Simulation summary

Within MACE-MPA-0 (machine-learned potential), the neutral Al vacancy (4-fold site) in La2Zn5Al3 [#115] (40-atom supercell, referenced to the pure elements) is found to have a ΔEf of 1.09 eV. Within PET-OMat-S (machine-learned potential), CoPt3Ni3 [R3m] is found to have a ΔHf of -0.01 eV per atom. A Ta dopant on a Ti site in TiNbCo4Al2 [#115] (site fraction 1/4) was studied in HSE12s, where its DOS within ~0.4 eV of EF equals 0.600 states/eV per atom. TiPd5Si [P4/mmm] was studied in DFT (r2SCAN), where its DOS within ~0.4 eV of EF equals 0.537 states/eV per atom. Within DFT-LDA, BaMn2Bi2 [#139] (remark: not the ground state) is found to have a DOS within ~0.4 eV of EF of 0.870 states/eV per atom, a spin polarization near the Fermi level of -45.65 % and a largest local magnetic moment (spin contribution) of 4.021 μ_B. Measurements on it find an ordered moment of 3.83 μB (for Mn, at 4 K, by neutron diffraction, on a single crystal). Within MACE-MPA-0 (machine-learned potential), Nb2IrPdSi2 [#26] (remark: without LO-TO splitting) is found to have a highest-frequency Γ mode without LO–TO splitting of 342 cm-1. Within DFT (PBEsol), L12 VCo3 is found to have a DOS within ~0.4 eV of EF of 0.998 states/eV per atom. Within DFT (PBEsol), a P dopant on an O site in KO2Cl [#63] (P doping level: 6.25%) is found to have a net spin magnetization integrated over the cell of 1 μ_B and a largest local magnetic moment (spin contribution) of 0.269 μ_B. Within DFT (PBEsol), a P dopant on a Si site (site 4 of 5) in Si5C7 [#25] (site fraction 1/20) is found to have a DOS within ~0.4 eV of EF of 0.113 states/eV per atom. Within DFT (PBEsol), Ta2Mo3 [#166] (remark: without LO-TO splitting) is found to have a highest-frequency Γ mode without LO–TO splitting of 242 cm-1. Within hybrid DFT (HSE06), a sheet of CaMnCl4 [P2/m] (2 layers) is found to have a net magnetization of 0.83 μ_B/atom. Y3NiZn2Al3(10-10) surface [#189] (12.0 Å thick) was studied in DFT (PBEsol) (remark: doubtful: the k-mesh, or the interpolation on it, may be too coarse), where its DOS within ~0.2 eV of EF equals 0.761 states/eV per atom. Within DFT (r2SCAN), an As dopant on a Si site (site 5 of 7) in SnSi7 [#10] (site fraction 1/28) is found to have a calculated HOMO-LUMO energy gap ΔEHL of 0.000 eV. Ge substituting for Al in H6AlO4I [C2/c] (1 in 4) was studied in hybrid DFT (HSE06), where its substitution energy equals 6.27 eV. The neutral Sc vacancy in ScAl5N6 [#115] (48-atom supercell, referenced to the pure elements) was studied in rSCAN (remark: doubtful: it includes the strain energy of another functional's geometry), where its ΔEf equals 9.18 eV. Within DFT (PBEsol), a neutral Ni-on-Ir antisite in IrRh2NiAl4 [R-3m] (32-atom cell) is found to have a DOS within ~0.4 eV of EF of 0.490 states/eV per atom.